Computed values

SrYAlSe4 (P21/m)
functional: HSE
theoretical Eg (direct): 2.32 eV
theoretical Eg^SOC: 2.01 eV

CsPtIO6 (P312, no. 149)
functional: HSE
theoretical Eg (direct): 3.82 eV
theoretical Eg^SOC: 3.59 eV
theoretical minimum direct band gap with spin-orbit coupling: 3.59 eV

Cs2ZnO2 (P2_1/c, no. 14)
functional: HSE
theoretical Eg (direct): 3.16 eV
theoretical Eg^SOC: 3.13 eV

Rb2Ag2SeS (Amm2, no. 38)
functional: HSE
theoretical Eg (direct): 2.69 eV
theoretical Eg^SOC: 2.59 eV

Mn2O3F (Imma)
functional: r²SCAN+U
theoretical Eg (direct): 0.34 eV

Fe3Cr2Ti(PO4)6 (P1)
functional: r²SCAN+U
theoretical Eg (direct): 0.28 eV

Y2GeCl8 (C2/m, no. 12)
functional: HSE
theoretical Eg (direct): 4.07 eV
theoretical Eg^SOC: 3.79 eV

C8H15N3S (P-1)
functional: HSE
theoretical Eg (direct): 4.24 eV
theoretical Eg^SOC: 4.16 eV

GaAsO4·H2O (C2/c, no. 15)
functional: HSE
theoretical Eg (direct): 5.17 eV
theoretical Eg^SOC: 5.17 eV

PbGaF5 (I4/m, no. 87)
functional: r²SCAN
theoretical Eg (direct): 5.60 eV
theoretical Eg^SOC: 5.00 eV

NaFeW2O8 (P2/c, no. 13)
functional: HSE
theoretical Eg (direct): 3.76 eV
theoretical Eg^SOC: 3.69 eV
experimental value: band gap 2.3 eV (powder, optical)

In4SnTe7 (Pmn2_1, no. 31)
functional: HSE
theoretical Eg (direct): 1.53 eV
theoretical Eg^SOC: 1.43 eV
theoretical minimum direct band gap with spin-orbit coupling: 1.51 eV

C12H8Br2N4Ni (Fdd2, no. 43)
functional: HSE
theoretical Eg (direct): 3.39 eV

KLi6SbO6 (R-3m, no. 166)
functional: HSE
theoretical Eg (direct): 5.21 eV
theoretical Eg^SOC: 5.21 eV
theoretical minimum direct band gap with spin-orbit coupling: 5.21 eV

FrMgI3 (P6_3/mmc, no. 194)
functional: r²SCAN+rVV10
theoretical Eg (direct): 3.76 eV
theoretical Eg^SOC: 3.51 eV
theoretical minimum direct band gap with spin-orbit coupling: 3.52 eV

CsPd2Te3 (P-3m1, no. 164)
functional: HSE
theoretical Eg (direct): 1.01 eV
theoretical Eg^SOC: 0.73 eV
theoretical minimum direct band gap with spin-orbit coupling: 0.79 eV

RaCe2VO5 (Immm, no. 71)
functional: HSE
theoretical Eg (direct): 1.29 eV

Rb3GaF6 (P21/c)
functional: HSE
theoretical Eg (direct): 8.29 eV
theoretical Eg^SOC: 8.24 eV

C15H12Br2O3 (P-1, no. 2)
functional: HSE
theoretical Eg (direct): 3.72 eV
theoretical Eg^SOC: 3.72 eV

FeGa2Se4 (I-4, no. 82)
functional: HSE
theoretical Eg (direct): 2.68 eV

Mg3NiO4 (Cmmm, no. 65)
functional: HSE
theoretical Eg (direct): 5.40 eV

UV3O10 (P-1, no. 2)
functional: HSE
theoretical Eg (direct): 2.29 eV
theoretical Eg^SOC: 2.29 eV

K4GeSiSe6 (P1, no. 1)
functional: HSE
theoretical Eg (direct): 2.87 eV
theoretical Eg^SOC: 2.75 eV

Rb3(O2)F2 (Immm, no. 71)
functional: HSE
theoretical Eg (direct): 2.81 eV

C10H11Cl5N2Re (P2_1/m, no. 11)
functional: r²SCAN+rVV10
theoretical Eg (direct): 1.83 eV
theoretical Eg^SOC: 1.66 eV

Tl2Zn(SO4)2·6H2O (P2_1/c, no. 14)
functional: HSE
theoretical Eg (direct): 6.07 eV
theoretical Eg^SOC: 5.79 eV
theoretical minimum direct band gap with spin-orbit coupling: 5.79 eV

CrV5O12 (C2)
functional: HSE
theoretical Eg (direct): 2.11 eV

Y2In3UTe6 (C2/m, no. 12)
functional: HSE
theoretical Eg (direct): 0.38 eV

Sr2CuO2F (R-3m, no. 166)
functional: HSE
theoretical Eg (direct): 4.31 eV
theoretical Eg^SOC: 3.81 eV

RaThBi2 (R-3m)
functional: r²SCAN+rVV10
theoretical Eg (direct): 0.71 eV
theoretical Eg^SOC: 0.00 eV

Rb5InPb8 (R-3m, no. 166)
functional: r²SCAN
theoretical Eg (direct): 0.33 eV
theoretical Eg^SOC: 0.38 eV

PbTbCuSe3 (Pnma, no. 62)
functional: r²SCAN
remark: 4f levels left out
theoretical Eg (direct): 1.59 eV